Computed values

[r²SCAN+U] Ni3Zn2O8 (space group P63mc), at 300 K: phonon thermal conductivity = 14 W/m-K, isotopically pure lattice thermal conductivity = 15 W/m-K, lattice thermal conductivity of a polycrystal with 100 nm grains = 7.8 W/m-K, lattice thermal diffusivity αL = 4.7 mm²/s, heat capacity at constant volume (Cv) = 3.02 MJ/(m³ K), heat-capacity-weighted relative anharmonic linewidth (% of phonon frequency) = 0.84
[r²SCAN+rVV10] CdI2-type titanium ditelluride, at 600 K (remark: metallic, and in good metals electrons carry most of the heat; by r2SCAN, their part is 8.3 W/(m K) at 300 K; the lattice part leaves out scattering by electrons, so may be too high): a-axis phonon thermal conductivity κph = 5.6 W/m-K, κL along b = 5.6 W/m-K, lattice thermal conductivity along the c axis = 0.90 W/m-K
[r²SCAN] MoIn2O6 (space group P42/mnm), at 300 K: phonon thermal conductivity = 7.9 W/m-K, isotopically pure lattice thermal conductivity = 8.0 W/m-K, lattice thermal conductivity of a polycrystal with 100 nm grains = 5.7 W/m-K, lattice thermal diffusivity αL = 3.0 mm²/s, heat capacity at constant volume (Cv) = 2.61 MJ/(m³ K), heat-capacity-weighted relative anharmonic linewidth (% of phonon frequency) = 3.4
[r²SCAN] IrGaInO6 (space group P-31c), at 300 K: a-axis phonon thermal conductivity κph = 11 W/m-K, κL along b = 11 W/m-K, lattice thermal conductivity along the c axis = 9.1 W/m-K
[r²SCAN+rVV10] SrSe2 (space group I4/mcm), at 600 K: a-axis phonon thermal conductivity κph = 1.7 W/m-K, κL along b = 1.7 W/m-K, lattice thermal conductivity along the c axis = 1.4 W/m-K
[r²SCAN] ScK5O4 (space group Pmmn), at 300 K: phonon thermal conductivity = 2.0 W/m-K, isotopically pure lattice thermal conductivity = 2.0 W/m-K, lattice thermal conductivity of a polycrystal with 100 nm grains = 1.6 W/m-K, lattice thermal diffusivity αL = 1.1 mm²/s, heat capacity at constant volume (Cv) = 1.78 MJ/(m³ K), heat-capacity-weighted relative anharmonic linewidth (% of phonon frequency) = 5.0
[r²SCAN] ordered Mg2Ge0.5Si0.5 (space group P4/mmm), at 600 K: a-axis phonon thermal conductivity κph = 3.9 W/m-K, κL along b = 3.9 W/m-K, lattice thermal conductivity along the c axis = 3.6 W/m-K
[r²SCAN+U] Cr2GaScO6 (space group R3), at 600 K: phonon thermal conductivity = 7.5 W/m-K, isotopically pure lattice thermal conductivity = 7.5 W/m-K, lattice thermal conductivity of a polycrystal with 100 nm grains = 5.3 W/m-K, lattice thermal diffusivity αL = 2.0 mm²/s, heat capacity at constant volume (Cv) = 3.74 MJ/(m³ K), heat-capacity-weighted relative anharmonic linewidth (% of phonon frequency) = 2.6
[r²SCAN] YCN2F (space group Cmcm), at 600 K: a-axis phonon thermal conductivity κph = 4.5 W/m-K, κL along b = 2.6 W/m-K, lattice thermal conductivity along the c axis = 3.3 W/m-K
[r²SCAN+rVV10] CuHo2KSe4 (space group Cmcm), at 300 K: a-axis phonon thermal conductivity κph = 3.3 W/m-K, κL along b = 1.7 W/m-K, lattice thermal conductivity along the c axis = 1.7 W/m-K
[r²SCAN] Cr2GaBiS6 (space group P21/m), at 300 K: a-axis phonon thermal conductivity κph = 2.4 W/m-K, κL along b = 14 W/m-K, lattice thermal conductivity along the c axis = 2.9 W/m-K
[r²SCAN+rVV10] SnGaAgSe4 (space group I-4), at 600 K: a-axis phonon thermal conductivity κph = 0.91 W/m-K, κL along b = 0.91 W/m-K, lattice thermal conductivity along the c axis = 0.97 W/m-K
[r²SCAN] chalcopyrite AgInS2 (space group I-42d), at 300 K: a-axis phonon thermal conductivity κph = 0.93 W/m-K, κL along b = 0.93 W/m-K, lattice thermal conductivity along the c axis = 0.99 W/m-K
[r²SCAN] columbite calcium metaniobate, at 300 K: a-axis phonon thermal conductivity κph = 3.1 W/m-K, κL along b = 3.0 W/m-K, lattice thermal conductivity along the c axis = 5.8 W/m-K
[r²SCAN+U] NbCrF6 (space group P-1), at 300 K: a-axis phonon thermal conductivity κph = 2.9 W/m-K, κL along b = 2.1 W/m-K, lattice thermal conductivity along the c axis = 3.9 W/m-K
[r²SCAN] BaAl(BO3)F2 (BABF) (space group P63/m), at 600 K: phonon thermal conductivity = 1.6 W/m-K, isotopically pure lattice thermal conductivity = 1.6 W/m-K, lattice thermal conductivity of a polycrystal with 100 nm grains = 1.5 W/m-K, lattice thermal diffusivity αL = 0.54 mm²/s, heat capacity at constant volume (Cv) = 3.00 MJ/(m³ K), heat-capacity-weighted relative anharmonic linewidth (% of phonon frequency) = 5.4
[r²SCAN] paracostibite cobalt antimony sulfide, at 300 K: a-axis phonon thermal conductivity κph = 16 W/m-K, κL along b = 17 W/m-K, lattice thermal conductivity along the c axis = 13 W/m-K; vs measured: thermal conductivity = 7.86 W/(m K) (polycrystal, 98% dense, 300 K, laser flash with DSC heat capacity)
[r²SCAN+rVV10] chalcopyrite lithium indium diselenide, at 300 K: a-axis phonon thermal conductivity κph = 6.1 W/m-K, κL along b = 6.1 W/m-K, lattice thermal conductivity along the c axis = 8.0 W/m-K; vs measured: LiInSe2 (Pna21): thermal conductivity = 4.9 W/(m K) (295 K)
[r²SCAN] Al2BaSb2O7 (space group R32), at 300 K: phonon thermal conductivity = 2.8 W/m-K, isotopically pure lattice thermal conductivity = 2.8 W/m-K, lattice thermal conductivity of a polycrystal with 100 nm grains = 2.2 W/m-K, lattice thermal diffusivity αL = 1.6 mm²/s, heat capacity at constant volume (Cv) = 1.78 MJ/(m³ K), heat-capacity-weighted relative anharmonic linewidth (% of phonon frequency) = 2.1
[r²SCAN+rVV10] Nb2Te3 (space group C2/m), at 600 K (remark: metallic, and in good metals electrons carry most of the heat; the lattice part leaves out scattering by electrons, so may be too high): phonon thermal conductivity = 1.3 W/m-K, isotopically pure lattice thermal conductivity = 1.3 W/m-K, lattice thermal conductivity of a polycrystal with 100 nm grains = 1.0 W/m-K, lattice thermal diffusivity αL = 0.76 mm²/s, heat capacity at constant volume (Cv) = 1.65 MJ/(m³ K), heat-capacity-weighted relative anharmonic linewidth (% of phonon frequency) = 3.4
[r²SCAN+rVV10] ordered ZnSnAs1.5P0.5 (space group C2), at 300 K: phonon thermal conductivity = 19 W/m-K, isotopically pure lattice thermal conductivity = 19 W/m-K, lattice thermal conductivity of a polycrystal with 100 nm grains = 6.2 W/m-K, lattice thermal diffusivity αL = 12 mm²/s, heat capacity at constant volume (Cv) = 1.59 MJ/(m³ K), heat-capacity-weighted relative anharmonic linewidth (% of phonon frequency) = 1.1; vs measured: ZnSnAs1.5P0.5 (alloy, I-42d): thermal conductivity = 2.8 W/(m K) (300 K, flash thermal diffusivity)
[r²SCAN] Er2CdS4 (space group Fd-3m), at 300 K: phonon thermal conductivity = 6.4 W/m-K, isotopically pure lattice thermal conductivity = 6.5 W/m-K, lattice thermal conductivity of a polycrystal with 100 nm grains = 2.7 W/m-K, lattice thermal diffusivity αL = 4.2 mm²/s, heat capacity at constant volume (Cv) = 1.55 MJ/(m³ K), heat-capacity-weighted relative anharmonic linewidth (% of phonon frequency) = 1.7
[r²SCAN] scheelite-type lutetium orthovanadate (space group I41/a), at 600 K: a-axis phonon thermal conductivity κph = 3.5 W/m-K, κL along b = 3.5 W/m-K, lattice thermal conductivity along the c axis = 3.0 W/m-K
[r²SCAN] ordered Mg0.5Zn0.5S (space group Pna21), at 600 K: phonon thermal conductivity = 5.8 W/m-K, isotopically pure lattice thermal conductivity = 5.8 W/m-K, lattice thermal conductivity of a polycrystal with 100 nm grains = 3.3 W/m-K, lattice thermal diffusivity αL = 3.0 mm²/s, heat capacity at constant volume (Cv) = 1.90 MJ/(m³ K), heat-capacity-weighted relative anharmonic linewidth (% of phonon frequency) = 2.6